Computed values

K2SnSe3 (No. 2), -1% biaxial strain in the (001) plane by RS-DDH → theoretical smallest direct gap 3.238 eV
ordered PbSe0.75Te0.25 (No. 12) by HSE06 → highest zone-centre vibration of the computed cell 134.2 cm⁻¹
Z-phase TaCrN by HSE06 → elastic constant C33 555.8 GPa, elastic constant C44 156.1 GPa, Poisson's ratio (Hill average) 0.240, longitudinal speed of sound in a polycrystal 6.989 km/s, transverse speed of sound in a polycrystal 4.088 km/s, elastic Debye temperature 609.0 K
Rh2Zn4GeSi (P-6m2) by PBEsol → density of states within about 0.2 eV of the Fermi level 0.199 states/eV per atom
MgCd2SSe2 (No. 156) by PBEsol → lowest optical phonon at the zone centre (negative if imaginary) 55.59 cm⁻¹
HfS3 (P21/m), -4.5% uniaxial strain along [010] by r²SCAN+rVV10 → volume 19.8 Å³ per atom
Cs2TlCl3 (No. 71), +0.75% biaxial strain in the (001) plane by HSE06 → longest distance from Cs to its first shell of neighbours 3.550 Å, strain normal to the (001) plane -0.649 %
LiCd2AlSe4 (No. 82) by PBEsol → mean electron effective mass 0.16 electron masses
low cristobalite (SiO2) by HSE06 → theoretical smallest direct gap 7.418 eV [experiment: SiO2 (P42/mnm): optical gap = 8.75 eV (single crystal, 290 K, optical absorption threshold)]
ordered Hg0.25Zn0.75Se (No. 160) by HSE06 → formation energy -0.71 eV per atom
CdSe (No. 225), at 1 GPa by r²SCAN → lattice constant a 5.665 Å, density 6.991 g/cm³, mean distance to the nearest neighbour 2.833 Å, shortest distance from Se to its first shell of neighbours 2.833 Å, longest distance from Se to its first shell of neighbours 2.833 Å, change in volume -1.356 % [experiment: CdSe (P63mc) at ambient pressure: density = 5.66 g/cm³]
SrAgZnGa2 (No. 119) by vdW-DF-cx → formation energy -0.40 eV per atom